DFT results

double perovskite In2MnNiO6, (010) face, d_slab = 10.6 Å / vdW-DF2 / calculated energy gap: 0.5 eV
TiCo2Cu in P4/mmm, no. 123, Co_Ti× center, 32-atom simulation cell / DFT-r2SCAN (remark: doubtful) / mean radial shift ⟨Δr⟩ of the defect's first neighbours (negative if inward): -0.037 Å / maximum change in position of a host atom: 0.059 Å
Ca2Pd4AlGe3 in P-4m2, neutral Pd interstitial, 30-atom cell, from the pure elements / DFT-r2SCAN / defect formation enthalpy ΔHf: 0.8 eV
YNiGe2 in Cmcm, no. 63, (100) face, d_slab = 10.1 Å / HSE03 (remark: doubtful: it includes the strain energy of another functional's geometry) / surface energy σ: 1.3 J/m2
MgAl2Se4 in R-3m, no. 166, two-dimensional crystal, 1-layer slab / r²SCAN+D3(BJ) / energy of cleavage: 0.3 J/m2
ordered Mg0.25Zn0.75O in C2/m, no. 12, (100) face, d_slab = 11.0 Å / DFT-HSE06 / calculated energy gap: 3.3 eV [experiment: Mg0.25Zn0.75O (alloy, P63mc): band gap 3.83 eV (film, optical absorption)]
Mn2CoSn in F-43m, no. 216 / DFT-r2SCAN (remark: doubtful: the run may have ended in a false, metastable or unconverged electronic or spin state) / average DOS within approximately ±0.4 eV of the Fermi level: 0.406 states/eV per atom / near-EF spin polarization: -18.69 % / highest spin magnetic moment among all atomic sites: 3.921 μB
Sr4IrAu in P4/mmm, no. 123, (101) face, d_slab = 16.9 Å / optPBE-vdW (remark: doubtful: it includes the strain energy of another functional's geometry) / surface energy σ: 0.5 J/m2
HfSeH2 in R-3m, no. 166, two-dimensional crystal, 3 monolayers / r²SCAN+D3(BJ) / electron affinity: 4.8 eV
ordered ScOCl0.5Br0.5 in Pmm2, no. 25, two-dimensional crystal, 3 monolayers / HSE06+D3 / calculated energy gap: 4.7 eV
Co2AlGe2 in P-3m1, no. 164, (0001) face, d_slab = 4.7 Å / PET-OMat-S (machine-learned potential) / surface energy σ: 0.9 J/m2
Au3Sb2 in R-3m, no. 166, (11-20) face, d_slab = 7.9 Å / rev-vdW-DF2 / average DOS within approximately ±0.2 eV of the Fermi level: 0.541 states/eV per atom
Pd3InAs in P1, no. 1, Hg_In center (site 1 of 2), 1 of 6 replaced / DFT-PBEsol / lattice parameter along the a axis: 4.196 Å / b-axis lattice constant: 5.585 Å / c: 7.512 Å / average bond length at the dopant site (11 nearest neighbors): 2.878 Å / change in cell volume per atom: 0.197 %
Cu2ZnSnSe2Te2 in Fmm2, no. 42 / DFT-r2SCAN / lattice parameter along the a axis: 8.318 Å / b-axis lattice constant: 8.416 Å / c: 11.81 Å
K3Ta2FeO9 in P-3m1, neutral Ta vacancy, 30-atom cell / DFT-r2SCAN (remark: doubtful) / net μ_spin per cell: 11 μB
CsInBr3 in P-1, (110) surface, 8.4 Å film / DFT (LDA) (remark: doubtful: it includes the strain energy of another functional's geometry) / surface energy σ: 0.3 J/m2
CaMg4Au2 in P4_2/mnm, no. 136, Na_Ca center, 1 of 4 replaced / r²SCAN+SOC / average DOS within approximately ±0.4 eV of the Fermi level: 0.366 states/eV per atom
barium fluorosilicate (BaSiF6) in R-3m, no. 166, (11-20) face, d_slab = 7.2 Å / DFT (LDA) / VBM depth below vacuum: 8.8 eV
FePdNi3 in P-1, no. 2 / HSE12s / magnetic moment per atom: 1.3 μB per atom
Pt2Ag in I4/mmm, no. 139 / DFT-HSE06 / average DOS within approximately ±0.4 eV of the Fermi level: 0.786 states/eV per atom
Pb4SnS4Te in R3m, no. 160, (11-20) face, d_slab = 4.2 Å / HSE03 / electron affinity: 3.1 eV
Au2Al, (110) film, about 8 Å thick, with In for the outermost Al / DFT-PBEsol / work function: 4.3 eV
Nb3S4 in P63/m, Zr substituting for Nb, 1 in 12 / DFT-HSE06 / average DOS within approximately ±0.4 eV of the Fermi level: 0.210 states/eV per atom
RuAsSe in P2_1, no. 4 / DFT-PBEsol / volume per atom: 17 A^3/atom
ordered Sr0.8Ca0.2S in I4/mmm, no. 139, (100) face, d_slab = 4.2 Å / HISS / calculated lowest direct bandgap: 3.941 eV
SrMg2Sn4 in P-1, no. 2, Vac_Mg× center, 28-atom simulation cell / mTASK / average DOS within approximately ±0.4 eV of the Fermi level: 0.283 states/eV per atom
ScPdAuZn in F-43m, no. 216, (110) face, d_slab = 13.5 Å / DFT-PBEsol / calculated energy gap: 0.0 eV
Hf3ZrN2 in C2/m, neutral N vacancy (next to 5 Hf and 1 Zr), 36-atom cell / DFT-r2SCAN / mean radial shift ⟨Δr⟩ of the defect's first neighbours (negative if inward): 0.054 Å / maximum change in position of a host atom: 0.059 Å
Rb2CdSbH in P2_1/m, no. 11 / DFT-PBEsol / lowest zone-center optical phonon frequency (negative if imaginary): 28.24 cm-1
MoPt3Cu2 in P4/mmm, no. 123, (101) face, d_slab = 8.0 Å / DFT-HSE06 / work function: 5.2 eV
SbTeS in P-1 / SOGGA / B0: 24 GPa
ordered FrBr0.8I0.2 in Immm, no. 71, (100) face, d_slab = 10.5 Å / r²SCAN+D3(BJ) / VBM depth below vacuum: 5.2 eV